When Fe3As(0001) surface (P6_3/mmc) (10.5 Å film) is calculated with r2SCAN meta-GGA, the DOS within ~0.2 eV of E_F is 0.670 states/eV per atom, the degree of spin polarisation around E_F is -45.63 % and the maximum local spin moment is 2.947 μ_B.

We ran rMS-RPBEl on Hf2TaSi2 (P4/mbm) (remark: doubtful: it includes the strain energy of another functional's geometry) and found that its formation energy per atom is -0.8 eV per atom.

We ran r2SCAN meta-GGA on YAlNb2O8 (C2) and found that its ρ_calc is 5.482 g/cc, its mean nearest-neighbor separation is 1.891 Å, its unit-cell parameter a is 6.765 Å, its unit-cell edge length b is 10.56 Å, its c is 4.914 Å and its β (conventional cell) is 132.1 degrees.

When La2SbSe(11-20) surface (R-3m) (11.1 Å film) is calculated with TM, the DOS within ~0.2 eV of E_F is 0.528 states/eV per atom.

We ran r2SCAN meta-GGA on CuSO4 (Pnma) (remark: not the ground state) and found that its computed largest energy gap near the Fermi level is 3.155 eV and its computed energy gap between occupied and unoccupied states is 0.736 eV.

We ran HSE06 hybrid DFT on a neutral Ga interstitial in YPdGa2Al4 (P4/mmm) (32-atom cell, from the pure elements) (remark: doubtful: it includes the strain energy of another functional's geometry) and found that its formation energy E_f is 2.3 eV.

We ran DFT-LDA on Sn5BiSb4 (Fmmm) and found that its DOS within ~0.4 eV of E_F is 0.527 states/eV per atom.

We ran HSE06 hybrid DFT on the (100) surface of FePd6Zn5 (C2/m) (19.6 Å film) and found that its magnetic moment is 0.3 μ_B/atom.

When a neutral antimony self-interstitial (Sb_i) in In7As2Sb5 (P1) (42-atom cell) is calculated with TM (remark: doubtful: the moment doesn't fit the electron count, so bands are partly filled on this k-mesh), the total magnetization of the cell is 0.750 μ_B and the maximum local spin moment is 0.135 μ_B.

We ran r2SCAN+SOC on TiW2(0 0 1) surface (I4/mmm) (4.7 Å film) and found that its DOS within ~0.2 eV of E_F is 1.022 states/eV per atom.

We ran PET-OMAD-S (machine-learned potential) on Se substituting for C (5-fold site) in rhombohedral Al4C3 (R-3m) (1 in 27) and found that its substitution energy is 0.6 eV.

We ran DFT (PBEsol) on AuAg5(10-10) surface (P-62m) (4.3 Å film) and found that its surface energy is 1.2 J/m².

When La2SiBr2 (P-3m1) is calculated with HSE06+D3(BJ), the computed largest energy gap near the Fermi level is 0.692 eV and the computed energy gap between occupied and unoccupied states is 0.692 eV.

We ran HSEsol on Pb6Se5Te(10-10) surface (P-3m1) (3.8 Å film) and found that its ionisation energy is 4.8 eV.

We ran HSE06 hybrid DFT on a neutral vacant bromine site (Va_Br) in CsScCdBr6 (P312) (27-atom cell) and found that its computed largest energy gap near the Fermi level is 3.642 eV, its computed energy gap between occupied and unoccupied states is 0.589 eV, its total magnetization of the cell is 1 μ_B and its maximum local spin moment is 0.625 μ_B.

When PdCrO4(1 1 0) surface (I4_1md) (6.7 Å film) is calculated with MGGAC, the ionisation energy is 6.9 eV.

We ran r2SCAN meta-GGA on a substitutional tin impurity at the gallium site (Sn_Ga) (site 2 of 3) in Y2PdAu3Ga4 (C222) (1 in 12) and found that its substitution energy is 0.5 eV.

When HfTi7N4(0 1 0) surface (Imm2) (3.5 Å film) is calculated with HSE06 hybrid DFT, the computed band gap E_g is 0.0 eV.

We ran HISS on a neutral antimony antisite on the copper site (Sb_Cu) in Ni8CuSn2Sb (Cm) (48-atom cell) and found that its DOS within ~0.4 eV of E_F is 0.352 states/eV per atom.

When the (10-10) surface of CrNi5 (P-62m) (14.7 Å film) is calculated with DFT-LDA (remark: doubtful: it includes the strain energy of another functional's geometry), the surface energy is 3.5 J/m².

We ran HSE06 hybrid DFT on CaAuIn2 (Cmcm) and found that its computed band gap E_g is 0.0 eV. In the lab, it shows a band gap of 0 eV (metallic, no gap).

We ran EAM (force field) on FeCoNi3 (I4mm) and found that its volume is 11 Å³/atom.

When a freestanding sheet of CuC4N2H4Cl2 (C2/m) (2 layers) is calculated with rVV10, the magnetic moment is 0.1 μ_B/atom.

When AgSbS2(1 0 0) surface (Pnma) (6.2 Å film) is calculated with optPBE-vdW, the ionisation energy is 5.6 eV.